DFT results

## Rb2MnP2O7 (space group Cm)
r²SCAN+U results
theoretical smallest direct gap: 3.73 eV

## Cd2TcO4 (space group Pbam)
r2SCAN results
theoretical smallest direct gap: 0.98 eV

## G-phase V6Ni16Si7
r²SCAN+rVV10 results
volume per atom: 11.4 Å3/atom

## CsBrO3 (space group R3m)
r²SCAN0 results
total magnetic moment per atom: 0.00 μ_B/atom

## CeOs2B2 (space group Fddd)
PBE results
incompressibility: 199 GPa

## PuCoC2 (space group Amm2)
r2SCAN results
maximum local magnetic moment: 4.48 μB
saturation magnetization: 0.00 T
spin polarization ratio at the Fermi energy (absolute value): 0.0 %
E(lowest non-FM order) − E(FM): -44 meV per magnetic atom

## K4GaF5 (space group P1)
r²SCAN+rVV10 results
total magnetic moment per atom: 0.00 μ_B/atom

## Hf2AlC MAX phase (space group P63/mmc)
r2SCAN results
crystal density: 9.94 g cm⁻³
formation energy ΔE_cp relative to the most competing phases: 20 meV atom⁻¹
cohesive energy: 6.75 eV per atom
electronic density of states at the Fermi level N(E_F): 0.27 per eV per atom
measured: density = 9.94 g/cm³ (theoretical density from lattice parameters)

## Tl2SnAs2S6 (space group P-3)
PBE results
volume per atom: 27.1 Å3/atom
measured: volume = 25.17 Å³/atom (diffraction)

## YTi3Se (space group P4/nmm)
HSE06 results
theoretical VBM–CBM gap: 0.00 eV

## Cs2CrI4Br (space group I4mm)
r²SCAN+U results
remark: the magnetic order is undecided
total magnetic moment per atom: 0.00 μ_B/atom

## Sr2Bi3 (space group Pnna)
PBE results
E_form: -0.71 eV per atom